Formula	Space group	System	Method	Remark	Result	experimental value
ordered In₀.₅Sc₀.₅N	I4̄2d	-	optB86b-vdW	-	calculated band gap 1.8 eV	-
LaYPt2	Amm2	-0.8% biaxial strain in the (001) plane	r2SCAN	-	longest distance from Y to its first shell of neighbours 3.101 Å; strain normal to the (001) plane 0.886 %	-
LaYAuZn	F-43m	-	PET-OMat-S (machine-learned potential)	-	formation energy -0.6 eV/atom	-
Cs2K2OI2	I4/mmm	-	HSE06	-	calculated band gap 2.7 eV	-
ordered Sn₀.₅Si₀.₁₂₅Ge₀.₃₇₅	P3m1	-	optB88-vdW	-	volume 30 Å³/atom	-
Ba2LuAsO6	Fm-3m	-	vdW-DF2	-	Poisson's ratio (Hill average) 0.234; longitudinal speed of sound in a polycrystal 5.795 km/s; transverse speed of sound in a polycrystal 3.417 km/s; elastic Debye temperature 460.7 K	-
ScCd₃AlO₆	R3m	-	MACE-MPA-0 (machine-learned potential)	-	lowest optical phonon at the zone centre (negative if imaginary) 27.48 cm⁻¹	-
Cu6SnWSe4S4	Imm2	+2.4% biaxial strain in the (010) plane	PET-OMat-S (machine-learned potential)	without LO-TO splitting	highest zone-center phonon frequency 405 cm-1	-
ZnWO₄ (zinc tungstate)	P2/c	+1% uniaxial strain along [010]	AM05	-	volume 11 Å³/atom	unstrained ZnWO4 (P2/c): volume = 11.03 Å³/atom (diffraction)
Ga4In2PSb5	P3m1	+2.4% biaxial strain in the (11-20) plane, other dimensions held	PBEsol	-	lowest optical phonon at the zone centre (negative if imaginary) 26.38 cm⁻¹	-
Cs₂CuAuCl₆	I4/mmm	-	PBEsol	-	bulk modulus 17 GPa	-
orthorhombic potassium niobium oxide	-	+3.38% shear strain between [001] and [100]	r2SCAN	-	mean distance to the nearest neighbour 2.058 Å; shortest distance from Nb to its first shell of neighbours 1.875 Å; longest distance from Nb to its first shell of neighbours 2.187 Å	-
ordered CdS₀.₄Se₀.₄Te₀.₂	Imm2	-	PET-MAD-S 1.6 (machine-learned potential)	-	volume 29 Å³/atom	-
LaRu₂GeP	I4mm	+2% biaxial strain in the (001) plane	HSE06	-	density of states within about 0.2 eV of the Fermi level 0.315 states/eV per atom; energy relative to the unstrained cell 14.05 meV/atom; mean in-plane stress, positive in tension 6.366 GPa	-
La₄CuIn₃	Pmm2	+1% uniaxial strain along [010]	LDA+SOC	-	calculated band gap 0.0 eV	-
B1 hafnium mononitride	-	+1.6% uniaxial strain along [111], other dimensions held	LDA	-	calculated band gap 0.0 eV	unstrained HfN (Fm-3m): band gap = 0 eV (a metal, no gap)